First-principles data

compound; space group; case; experiment; method; remark; result
Cu5In3O4; Cm, #8; at 6 GPa; -; DFT-r2SCAN; -; "lattice constant a 5.776 Å; lattice constant b 6.009 Å; lattice constant c 10.21 Å; density 6.806 g/cm³; mean distance to the nearest neighbour 1.900 Å; shortest distance from Cu to its first shell of neighbours 1.780 Å"
SnNi2Sc2S; R3m, #160; -; -; DFT-PBE; doubtful; density of states within about 0.2 eV of the Fermi level 0.124 states/eV per atom
Li4AsH; I4_1/a, #88; -1.5% uniaxial strain along [001]; -; PW91; -; electron effective mass 0.32 electron masses
SiC; P-6m2, #187; +3.6% biaxial strain in the (0001) plane; unstrained SiC (R3m): volume = 10.33 Å³/atom (diffraction); DFT (LDA); -; volume 13.8 Å³ per atom
NbWO4; Cmmm, #65; +1.5% biaxial strain in the (001) plane; -; DFT-PBEsol; -; volume 11.5 Å³ per atom
AlN; Fm-3m; -; AlN (P63mc): volume = 10.43 Å³/atom (diffraction); RPBE; -; volume 8.5 Å³ per atom
CuY2RbS4; Cmcm, #63; -; -; DFT-PBEsol; doubtful; mean electronic relative permittivity 6.669
Rb2WTlF6; Fm-3m; -; -; PET-MAD-S 1.6 (machine-learned potential); -; formation energy -2.33 eV per atom
rock-salt LiBr; Fm-3m, #225; -; Poisson's ratio = 0.259 (rock salt, 300 K, Hill average of single-crystal elastic constants, ultrasonic pulse), longitudinal speed of sound = 3.62 km/s (at 298 K), transverse speed of sound = 2.072 km/s (NaCl structure, polycrystal, derived from elastic constants and density, VRH average), Debye temperature = 274 K (NaCl structure, from elastic constants, near 0 K); SCAN; -; "Poisson's ratio (Hill average) 0.228; longitudinal speed of sound in a polycrystal 3.940 km/s; transverse speed of sound in a polycrystal 2.340 km/s; elastic Debye temperature 281.4 K"
hcp Co; P63/mmc; -3% biaxial strain in the (0001) plane; -; DFT-PBE; without LO-TO splitting; highest zone-center phonon 235 cm⁻¹
antifluorite Li2Te; -; +0.75% uniaxial strain along [001]; -; DFT-PBE; -; "energy relative to the unstrained cell 0.127 meV/atom; uniaxial stress, positive in tension 0.294 GPa"
PbCsClI2; Pmmm, #47; at 4 GPa; -; DFT-PBE; -; calculated band gap 1.98 eV
BiLiO3; R-3c, #167; -; -; BLYP; -; electron effective mass 0.55 electron masses
GaMnCu2Se4; I-4, #82; +0.5% uniaxial strain along [001]; -; DFT (LDA); -; "density of states within about 0.2 eV of the Fermi level 0.311 states/eV per atom; spin polarisation near the Fermi level 99.89 %; largest spin moment on one atom 4.210 μB"
Mg2CaAs2; P-3m1, #164; +0.8% biaxial strain in the (0001) plane; "unstrained Mg2CaAs2 (Al2CaSi2 type, P-3m1): density = 3.4 g/cm³ (X-ray density); unstrained Mg2CaAs2 (P-3m1): a = 4.34, c = 7.13 Å (diffraction)"; DFT-PBEsol; -; "lattice constant a 4.372 Å; lattice constant c 7.006 Å; density 3.415 g/cm³; mean distance to the nearest neighbour 2.737 Å; shortest distance from As to its first shell of neighbours 2.656 Å; longest distance from As to its first shell of neighbours 3.059 Å"
La2NP; R-3m; -1.5% biaxial strain in the (0001) plane; -; vdW-DF2; -; "energy relative to the unstrained cell 5.811 meV/atom; mean in-plane stress, positive in tension -2.525 GPa"
ordered Hf0.5Ti0.5I4; P2, #3; -0.5% uniaxial strain along [100]; -; DFT-PBE; doubtful; electron effective mass 2.32 electron masses
InS; -; sheet; -; PET-OMat-S (machine-learned potential); -; lowest optical phonon at the zone centre (negative if imaginary) 35.73 cm⁻¹
ordered Cd0.75Zn0.25Se; Pm, #6; +0.8% uniaxial strain along [100]; -; DFT-r2SCAN; -; electron effective mass 0.10 electron masses
C5SiN8; I-4, #82; -; -; GLLB-SC; -; electron effective mass 0.79 electron masses
ordered Ta0.2Nb0.8N; C2/m, #12; -; -; MACE-MPA-0 (machine-learned potential); -; formation energy -0.95 eV per atom
ordered Ga1.5Al0.5O3; R3, #146; +3% biaxial strain in the (0001) plane; -; DFT-PBE; -; "lattice constant a 5.151 Å; lattice constant c 13.26 Å; density 5.432 g/cm³; mean distance to the nearest neighbour 1.962 Å; shortest distance from Al to its first shell of neighbours 1.933 Å; longest distance from Al to its first shell of neighbours 2.011 Å"
GeSe; Pnma, #62; on the lattice of GeS; -; optB88-vdW; -; hole mass (harmonic mean over directions) 0.265 m_e
cubic perovskite ZnRbF3; Pm-3m, #221; +1.5% biaxial strain in the (111) plane; -; r2SCAN+D3(BJ); -; "energy relative to the unstrained cell 2.932 meV/atom; mean in-plane stress, positive in tension 2.229 GPa"